DFT results

[r²SCAN] SrCuO2 (Cmcm), H substituting for O (3-fold site), 1 in 16: electronic density of states near the Fermi level (within about 0.4 eV) = 0.184 states/eV per atom
[GGA-PBEsol] Ti3Ir2RhIn3 (P-62m) (remark: doubtful: the average over energy may be far from the value at the Fermi level itself, and can even change the other way): electronic density of states near the Fermi level (within about 0.4 eV) = 0.649 states/eV per atom
[DFT-LDA] YNiZn₄ (#187), Ga_Zn (8-fold site), 12.5% Ga doping: electronic density of states near the Fermi level (within about 0.4 eV) = 0.492 states/eV per atom
[GGA-PBEsol] Ir8In (I4/mmm): electronic density of states near the Fermi level (within about 0.4 eV) = 1.134 states/eV per atom
[GGA-PBEsol] HfWSi (#62), Ta_Hf, site fraction 1/8: electronic density of states near the Fermi level (within about 0.4 eV) = 0.433 states/eV per atom
[GGA-PBEsol] V₂FeGa (#40): electronic density of states near the Fermi level (within about 0.4 eV) = 0.748 states/eV per atom
[rVV10] TiMo₂TaSe₈ (#25): electronic density of states near the Fermi level (within about 0.4 eV) = 0.621 states/eV per atom
[HISS] NbPd₃Zn₂ (#123), Ta_Nb, site fraction 1/4: electronic density of states near the Fermi level (within about 0.4 eV) = 0.311 states/eV per atom
[DFT-LDA] Cu₁₀Sn₅Te₁₃I₂ (#1), short dopant–dopant distance (remark: doubtful: the average over energy may be far from the value at the Fermi level itself, and can even change the other way): electronic density of states near the Fermi level (within about 0.4 eV) = 0.345 states/eV per atom
[GGA-PBEsol] Mn₂AlB₂ MAB phase: electronic density of states near the Fermi level (within about 0.4 eV) = 0.592 states/eV per atom, spin polarization near the Fermi level = 14.99 %, max. atomic spin moment ms = 0.353 μ_B [lab value: ordered moment = 0.71 μB (for Mn, 1.6 K, neutron powder diffraction)]
[vdW-DF3-opt2] CaCo₂In₉ (#191): electronic density of states near the Fermi level (within about 0.4 eV) = 0.390 states/eV per atom
[GGA-PBEsol] Y₄SnC₂Bi (#187), V_Y[0] (site 2 of 2), periodic cell with 32 atoms (remark: doubtful): electronic density of states near the Fermi level (within about 0.4 eV) = 0.465 states/eV per atom
[r²SCAN] MgTa₂Pd₉ (#123), Nᵢ[0], periodic cell with 24 atoms: electronic density of states near the Fermi level (within about 0.4 eV) = 0.299 states/eV per atom
[r2SCAN+SOC] ordered La₃AsSe₀.₅S₁.₅ (#12), V_La[0] (next to 2 As, 3 S and 1 Se), periodic cell with 36 atoms: electronic density of states near the Fermi level (within about 0.4 eV) = 0.379 states/eV per atom
[BEEF-vdW] ZnCr₂Te₄ (#227), Znᵢ[0], periodic cell with 28 atoms: electronic density of states near the Fermi level (within about 0.4 eV) = 0.287 states/eV per atom, spin polarization near the Fermi level = 79.38 %, total spin magnetic moment of the cell = 25.79 μ_B, max. atomic spin moment ms = 3.349 μ_B
[optB88-vdW] Y6Sb2As3Te (P-1), W substituting for Sb, 1 in 6: electronic density of states near the Fermi level (within about 0.4 eV) = 0.323 states/eV per atom
[AM05] SrLa2Bi9 (P4/mmm): electronic density of states near the Fermi level (within about 0.4 eV) = 0.518 states/eV per atom
[HSE] TaWMo3 (I4mm), Zr substituting for W, 1 in 5: electronic density of states near the Fermi level (within about 0.4 eV) = 0.345 states/eV per atom
[MS-PBEl] L12 Ni₃Ge, Au_Ni, 4.17% Au doping: electronic density of states near the Fermi level (within about 0.4 eV) = 0.603 states/eV per atom
[DFT-LDA] Hf₆RuAl₂ (#189): electronic density of states near the Fermi level (within about 0.4 eV) = 0.965 states/eV per atom
[r2SCAN+SOC] MoIr₅Al₄ (#123), V_Mo[0], periodic cell with 40 atoms: electronic density of states near the Fermi level (within about 0.4 eV) = 0.298 states/eV per atom
[rev-vdW-DF2] MoAl5 (R-3c), Zr substituting for Mo, 1 in 8: electronic density of states near the Fermi level (within about 0.4 eV) = 0.234 states/eV per atom
[BEEF-vdW] YRe4Si2 (P42/mnm), Ga substituting for Si, 1 in 8: electronic density of states near the Fermi level (within about 0.4 eV) = 0.477 states/eV per atom
[HSE] Ba₅Ga₂Sb (#69), K_Ba (4-fold site), site fraction 1/20: electronic density of states near the Fermi level (within about 0.4 eV) = 0.765 states/eV per atom